r2SCAN run on CaTi2O4-type Al2MgO4, +1.2% biaxial strain parallel to (001) finished: unit-cell edge length a = 2.804 Å, unit cell dimension b = 9.268 Å, c-axis lattice parameter = 9.308 Å, crystallographic density Dx = 3.906 g cm⁻³, avg. NN distance rNN = 1.907 Å, distance from aluminum to the closest atom in its first coordination shell = 1.835 Å [measured: Al2MgO4 (Cmcm): a = 2.798, b = 9.253, c = 9.446 Å (single crystal, single-crystal X-ray diffraction, on the paper's own axes); unstrained Al2MgO4 (Fd-3m): density = 3.6 g/cm³]